Computed values

With SevenNet-0 (machine-learned potential), we obtain for SnIn$_2$Cu$_3$Au$_3$ (P3m1, No. 156) (remark: doubtful: it relaxed to a cell whose proportions differ from the given one's by over 8%; without LO-TO splitting) a highest zone-center phonon of 193 cm⁻¹. Calculations on AgLi$_2$ (P6/mmm, No. 191) (lattice parameters set to Li$_2$Pd values) with PBE (remark: without LO-TO splitting) yield a highest zone-center phonon of 471 cm⁻¹. Calculations on CuAgPt$_2$ (Fm-3m, No. 225) with EAM (force field) (remark: without LO-TO splitting) yield a highest zone-center phonon of 167 cm⁻¹. With PET-OMat-S (machine-learned potential), we obtain for Co$_2$MoTa (Cmmm, No. 65) (shear strain of +2.4% between the [001] and [100] directions) (remark: without LO-TO splitting) a highest zone-center phonon of 242 cm⁻¹. Calculations on L12 MnNi$_3$ (Pm-3m, No. 221) with PBEsol (remark: without LO-TO splitting) yield a highest zone-center phonon of 300 cm⁻¹. Calculations on HfGeO4 (P-4m2) with r2SCAN (remark: without LO-TO splitting) yield a highest zone-center phonon of 740 cm⁻¹. Calculations on AlLaO$_3$ (Imma, No. 74) (shear strain of +2.25% between the [100] and [010] directions) with PBEsol (remark: without LO-TO splitting) yield a highest zone-center phonon of 753 cm⁻¹. Calculations on NiCoSi$_4$ (P4/mmm, No. 123) (-4.5% equibiaxial strain in (001)) with LDA (remark: without LO-TO splitting) yield a highest zone-center phonon of 458 cm⁻¹. In the lab, unstrained MoP (P-6m2) shows a highest zone-centre phonon of 409 cm⁻¹ (single crystal, Raman at room temperature). Calculations on hexagonal MoP (-1% equibiaxial strain in (10-10)) with PBE (remark: without LO-TO splitting) yield a highest zone-center phonon of 408 cm⁻¹. Calculations on half-Heusler PtHfGe with LDA (remark: without LO-TO splitting) yield a highest zone-center phonon of 186 cm⁻¹. Calculations on Ru$_3$Mn$_3$AsP$_2$ (P-6, No. 174) with PET-OMat-S (machine-learned potential) (remark: without LO-TO splitting) yield a highest zone-center phonon of 393 cm⁻¹. As measured, unstrained Cu2O (cuprite, Pn-3m) has a highest zone-centre phonon of 605 cm⁻¹ (single crystal, infrared reflectance with Kramers-Kronig transformation). With rigid-ion Morse (force field), we obtain for cuprite (Cu$_2$O) (+2.4% equibiaxial strain in (110)) (remark: without LO-TO splitting) a highest zone-center phonon of 693 cm⁻¹. With PBE, we obtain for NiSi$_2$ (Fm-3m, No. 225) (remark: without LO-TO splitting) a highest zone-center phonon of 313 cm⁻¹. With PET-OMAD-S (machine-learned potential), we obtain for anti-NiAs-type NbN (remark: without LO-TO splitting) a highest zone-center phonon of 658 cm⁻¹. With LDA, we obtain for In2CS (P3m1) (remark: without LO-TO splitting) a highest zone-center phonon of 546 cm⁻¹. With PBEsol, we obtain for MgZnSe2 (R-3m) (+2% uniaxial strain along [0001]) (remark: without LO-TO splitting) a highest zone-center phonon of 267 cm⁻¹. Calculations on Al$_4$LuCaGe$_4$ (P2/m, No. 10) with SevenNet-0 (machine-learned potential) (remark: without LO-TO splitting) yield a highest zone-center phonon of 274 cm⁻¹. With optB88-vdW, we obtain for WSeTe (P6$_3$mc, No. 186) (ε_[11-20] = +2%, uniaxial) (remark: without LO-TO splitting) a highest zone-center phonon of 266 cm⁻¹. Calculations on Sn$_3$Mn$_5$ (P6$_3$/mcm, No. 193) with PET-OMat-S (machine-learned potential) (remark: without LO-TO splitting) yield a highest zone-center phonon of 261 cm⁻¹. With r2SCAN+rVV10, we obtain for GaInSb$_2$ (P3m1, No. 156) (remark: without LO-TO splitting) a highest zone-center phonon of 211 cm⁻¹. Calculations on TiSiO$_4$ (F-43m, No. 216) with PBEsol (remark: without LO-TO splitting) yield a highest zone-center phonon of 1071 cm⁻¹. Measurements on SiS2 (bulk chain structure of edge-sharing tetrahedra, Ibam) find a highest zone-centre phonon of 630 cm⁻¹ (Raman). With PBE+D3(BJ), we obtain for tetragonal SiS$_2$ (I-42d, No. 122) (remark: without LO-TO splitting) a highest zone-center phonon of 542 cm⁻¹. With CHGNet 0.3.0 (machine-learned potential), we obtain for ThRu2 (Fd-3m) (remark: without LO-TO splitting) a highest zone-center phonon of 47 cm⁻¹. Calculations on In$_2$MnO$_4$ (Fd-3m, No. 227) (+1.5% (001) biaxial strain, out-of-plane dimension fixed) with PET-OMat-S (machine-learned potential) (remark: without LO-TO splitting) yield a highest zone-center phonon of 532 cm⁻¹. With rigid-ion Morse (force field), we obtain for ZnMgSiO$_4$ (Imma, No. 74) (remark: without LO-TO splitting) a highest zone-center phonon of 885 cm⁻¹. With PBE, we obtain for PdAu7 (Fm-3m) (remark: without LO-TO splitting) a highest zone-center phonon of 152 cm⁻¹. Experimentally, unstrained NaF (rock-salt, Fm-3m) has a zone-centre TO phonon of 239 cm⁻¹ (neutron scattering). Calculations on NaF (Fm-3m, No. 225) (lattice parameters set to AgF values) with PET-OMat-S (machine-learned potential) (remark: without LO-TO splitting) yield a highest zone-center phonon of 113 cm⁻¹. Calculations on GaAlSb2 (P-4m2) (-1% biaxial strain in the (001) plane) with PBE (remark: without LO-TO splitting) yield a highest zone-center phonon of 321 cm⁻¹. Calculations on Al$_4$Ga$_4$As$_7$Sb (Pm, No. 6) with PET-OMAD-S (machine-learned potential) (remark: without LO-TO splitting) yield a highest zone-center phonon of 363 cm⁻¹. Experiment gives unstrained CuO (monoclinic tenorite, C2/c) a highest zone-centre phonon of 633.5 cm⁻¹ (powder, in situ Raman). With PET-OMAD-S (machine-learned potential), we obtain for CuO (P4$_2$/mmc, No. 131) (+1.5% (001) biaxial strain, out-of-plane dimension fixed) (remark: without LO-TO splitting) a highest zone-center phonon of 513 cm⁻¹. With PET-OMAD-S (machine-learned potential), we obtain for SnMo$_2$HfS$_8$ (C2/m, No. 12) (remark: without LO-TO splitting) a highest zone-center phonon of 350 cm⁻¹. With PBE, we obtain for InKS$_2$ (R-3m, No. 166) (remark: without LO-TO splitting) a highest zone-center phonon of 271 cm⁻¹.